First-principles data

Calculations on monoclinic Ge2Bi2Se2Te3 (Cm) with SevenNet-0 (machine-learned potential) yield a V/N of 31 Å³/atom.

With DFT (PBEsol), we obtain for a neutral Kr interstitial in TaNbP2 (Cm) (36-atom cell, from the pure elements) a defect formation energy of 11.6 eV.

With WC, we obtain for the (11-20) face of O3-sodium cobalt oxide (R-3m) (8.7 Å thick) (remark: doubtful: it includes the strain energy of another functional's geometry) a γ_surf of 1.9 J m-2.

Calculations on a sheet of WMoO6 (Pmn21) (2 layers) with DFT (LDA) yield a calculated direct band gap of 2.181 eV.

Calculations on a neutral As_{Al} center (next to 1 As and 3 P) in rhombohedral ordered AlP0.5As0.5 (R3m) (28 atoms/cell) with DFT (PBEsol) yield an average outward relaxation of the first-neighbor shell around the defect of 0.128 angstrom and a max. displacement of host atoms of 0.147 angstrom.

Calculations on monoclinic Mg2Zn3CdO6 (Cm) with SevenNet-0 (machine-learned potential) yield a ΔEf of -1.8 eV per atom.

Calculations on the (100) surface of GaAl4As5 (Imm2) (4.1 Å film) with DFT (PBE) yield an ionisation energy of 5.6 eV.

Calculations on a 2D sheet of hexagonal WSeTe (P63mc) (1-layer-thick film) with DFT (LDA) (remark: doubtful) yield an ionisation energy of 5.6 eV.

Calculations on the (101) surface of CuAl2-type Ta2Ni (I4/mcm) (9.4 Å film) with EAM (force field) yield a γ_surf of 2.3 J m-2.

With DFT (PBE), we obtain for a neutral Ga-on-Al antisite (site 1 of 2) in GaAl3N4 (P-42m) (under -3% of biaxial strain in the (001) plane, 32-atom cell, from the pure elements) (remark: doubtful: it includes the strain energy of another functional's geometry) a defect formation energy of 2.1 eV.

Calculations on hexagonal NbMoS2Se2 (P-6m2) with GFN1-xTB (tight binding) (remark: doubtful: it relaxed to a cell whose proportions differ from the given one's by over 8%) yield an average DOS within approximately ±0.4 eV of the Fermi level of 0.665 states/eV per atom.

With DFT (LDA), we obtain for Cd substituting for Ga (site 1 of 2) in In2GaN3 (P3m1) (1 in 6) a substitution energy E_sub of 2.7 eV.

With DFT (PBEsol), we obtain for trigonal Ga3As2Sb (P3m1) a calculated band gap of 0.0 eV.

Calculations on the (010) face of orthorhombic IrPtGe2 (Pmc21) (18.8 Å thick) with DFT (PBEsol) yield an average DOS within approximately ±0.2 eV of the Fermi level of 0.200 states/eV per atom.

Calculations on monoclinic ZrSnS4 (P2/m) with HSE03 yield a calculated band gap of 0.3 eV.

With DFT (PBEsol), we obtain for the (111) face of cubic nickel disilicide (Fm-3m) (18.7 Å thick) an avg. NN distance rNN of 2.317 angstrom, a geometric slab thickness excluding atomic radii of 16.87 angstrom and a minimum interatomic distance of 2.289 angstrom.

With DFT (PBEsol), we obtain for rock-salt rubidium fluoride (Fm-3m) a V/N of 22 Å³/atom. In the lab, it shows a volume of 22.43 Å³/atom (diffraction).

With PBE+D3(BJ), we obtain for a sheet of TaSnTe4 (P2/m) (2 layers) an average DOS within approximately ±0.2 eV of the Fermi level of 0.325 states/eV per atom.

Calculations on monoclinic PtNiSi2 (Pm) with DFT (PBEsol) yield a unit-cell parameter a of 5.330 angstrom, a unit-cell edge length b of 3.478 angstrom, a c of 11.59 angstrom, a volumetric mass density of 9.582 g/cm^3, an avg. NN distance rNN of 2.336 angstrom and a conventional unit-cell parameter β of 90.19 °.

With DFT (PBEsol), we obtain for TaW2 (Fmmm) a unit-cell parameter a of 3.185 angstrom, a unit-cell edge length b of 4.528 angstrom, a c of 13.51 angstrom, a volumetric mass density of 18.70 g/cm^3, an avg. NN distance rNN of 2.726 angstrom and a minimum interatomic distance of 2.706 angstrom.

Calculations on a 2D sheet of rhombohedral tin(II) telluride (R-3m) (1-layer-thick film) with rev-vdW-DF2 yield a conduction band minimum below the vacuum level of 4.1 eV. Experiment gives SnTe (Fm-3m) an electron affinity of 4.2 eV (8e+20 carriers per cm³, from Al-Al2O3-SnTe junction, tunnelling).

Calculations on cubic NaHgH3 (Pm-3m) with DFT (r2SCAN) yield a V/N of 12 Å³/atom.

With HSE06@PBE, we obtain for alpha-germanium(IV) nitride a calculated largest eigenvalue gap in the neighborhood of the Fermi level of 3.683 eV and a calculated E_LUMO − E_HOMO of 3.683 eV.

With DFT (r2SCAN), we obtain for monoclinic ordered Sb2Se0.5S2.5 (P21/m) a calculated largest eigenvalue gap in the neighborhood of the Fermi level of 1.281 eV and a calculated E_LUMO − E_HOMO of 1.281 eV.